| formula | symmetry | system | theory | remark | result | measured |
|---|---|---|---|---|---|---|
| InSnTe2 | P4/mmm | - | PET-OMat-S (machine-learned potential) | without LO-TO splitting | maximum zone-center phonon frequency (no LO-TO splitting) 85 1/cm | - |
| CdO (cadmium monoxide) | Fm-3m | - | PBE+D3(BJ) | - | ρ_calc 7.997 g/cc; mean NN distance 2.371 Å; lattice parameter along the a axis 4.742 Å; mean distance between the cadmium site and the 2 closest atoms 2.371 Å | density = 8.15 g/cm³ (rock-salt), a = 4.695 Å (cubic) |
| Hf4TiTa5Si6 | P3 | - | PET-OMAD-S (machine-learned potential) | - | elastic stiffness constant C44 58.04 GPa | - |
| MnFeCo2Pt2Ni2 | P4/mmm | - | DFT-PBE | - | formation energy per atom -0.11 eV atom⁻¹ | - |
| VW3CN3 | P3m1 | - | PET-MAD-S 1.6 (machine-learned potential) | - | shear modulus (VRH average) 163.0 GPa; VRH Young's modulus 417.0 GPa; elastic stiffness constant C11 528.0 GPa; elastic stiffness constant C12 180.8 GPa; elastic stiffness constant C13 188.2 GPa; elastic stiffness constant C33 681.4 GPa | - |
| L12 TiPt3 | Pm-3m | biaxial ε_∥ = -2.4%, (001) plane | DFT-PBEsol | - | cell volume per atom 14.5 Å³/atom | unstrained TiPt3 (Pm-3m): volume = 14.80 Å³/atom (diffraction) |
| Sr2HfPbO6 | Fm-3m | - | revPBE | - | cell volume per atom 15.2 Å³/atom | - |
| Fe2PtNi | Cmmm | +3% biaxial strain in the (010) plane | DFT-PBEsol | - | near-Fermi-level density of states (DOS, window half-width ≈ 0.2 eV) 0.698 states/eV per atom; avg. Fermi velocity v_F 3.847 10⁵ m/s; electron spin polarization in an energy window around E_F -51.54 %; maximum site-projected spin moment 2.743 Bohr magnetons; mean in-plane stress (negative in compression) 8.062 GPa | - |
| KMgLaH6 | P3m1 | - | MACE-MPA-0 (machine-learned potential) | - | formation energy per atom -0.41 eV atom⁻¹ | - |
| TiVO4 | Pc | biaxial ε_∥ = +3%, (010) plane | DFT (r2SCAN) | - | total magnetic moment per atom 0.17 μB per atom | - |
| Li2CdSiSe4 | I-4 | - | DFT-PBEsol | - | lattice parameter along the a axis 5.911 Å; c 10.98 Å; ρ_calc 4.071 g/cc; mean NN distance 2.397 Å; minimum first-shell distance around Se 2.286 Å; longest Se bond length in the first coordination shell 2.623 Å | - |
| CrMoO6 | - | 2D slab | LDA+U | - | electron effective mass 0.81 m₀ | - |
| LiIrAu | Imma | - | PET-OMat-S (machine-learned potential) | without LO-TO splitting | maximum zone-center phonon frequency (no LO-TO splitting) 269 1/cm | - |
| stishovite (silicon(IV) oxide) | P42/mnm | - | rigid-ion Morse (force field) | - | cell volume per atom 8.4 Å³/atom | volume = 7.76 Å³/atom (diffraction) |
| ordered Sc0.625Al0.375N | R-3m | - | SevenNet-l3i5+D3(BJ) (machine-learned potential) | - | bulk modulus B 216 GPa | - |
| NaGaBr4 | Cmcm | - | DFT (LDA) | - | electron effective mass 0.53 m₀ | - |